formula	symmetry	case	functional	result	expt.
Pt₄AgAu	P3m1	(0001) surface plane	RPBE	Ead of C using RPBE 4.84 eV; DFT-RPBE CH₃ adsorption energy 1.30 eV; RPBE-calculated ΔE_ads(C) − ΔE_ads(CH₃) 3.53 eV	-
SrGeF6	R-3	-	DFT (r2SCAN)	formation enthalpy -3.3 eV per atom	-
Gd₃GaO₆	Cmc2₁	-	DFT (r2SCAN)	ρ 7.64 g cm⁻³; decomposition energy ΔEd (compound minus competing phases) -9 meV/atom; cohesive energy 6.54 eV per atom	-
Lu₂S₃	C2/m	-	hybrid DFT (HSE06)	calculated direct band gap 3.11 eV; calculated band gap including spin-orbit coupling 2.70 eV	Lu2S3 (R-3c): band gap 3.44 eV (295 K, optical absorption edge)
NaIn7As6Te2	P-4m2	-	hybrid DFT (HSE06)	calculated E_gap 0.6 eV	-
Na₃CuAg₂As₂	C2/m	-	DFT (r2SCAN)	ρ 4.76 g cm⁻³; decomposition energy ΔEd (compound minus competing phases) 11 meV/atom; cohesive energy 2.69 eV per atom	-
NaLiSn₂N₂	Pmc2₁	-	r2SCAN+rVV10	ρ 5.00 g cm⁻³; decomposition energy ΔEd (compound minus competing phases) 35 meV/atom; cohesive energy 3.47 eV per atom	-
Y3V4O12	P21	-	DFT (r2SCAN)	calculated E_gap 0.0 eV	-
Bi₁₂AuTa₃O₂₈	P1	(010) surface plane	DFT (r2SCAN)	surface energy σ 0.5 J m⁻²	-
RbTa₈C₄Se₈	P-3m1	-	DFT (r2SCAN)	ρ 8.13 g cm⁻³; decomposition energy ΔEd (compound minus competing phases) -12 meV/atom; cohesive energy 6.44 eV per atom; total density of states (TDOS) at EF 0.27 per eV per atom	-
Nb₂InC	R-3m	-	DFT (r2SCAN)	formation enthalpy -0.5 eV per atom	-
ThAuIn	F-43m	-	r2SCANh	calculated E_gap 0.6 eV	-
Y₂Zr₅N₈	R-3m	(0001) surface plane	DFT (r2SCAN)	surface energy σ 0.7 J m⁻²	-
SrHg₄TeS₄	C2	-	r2SCAN+rVV10	modulus of rigidity (G) 15 GPa; Young's modulus E 37 GPa	-
TaSeCl	Pmn2₁	-	vdW-DF-cx	net magnetic moment μ 0.0 Bohr magnetons per atom	-
Ti₇Rh₁₀Ga₃	Cm	-	DFT (r2SCAN)	ρ 9.13 g cm⁻³; cohesive energy 5.64 eV per atom; total density of states (TDOS) at EF 0.652 per eV per atom	-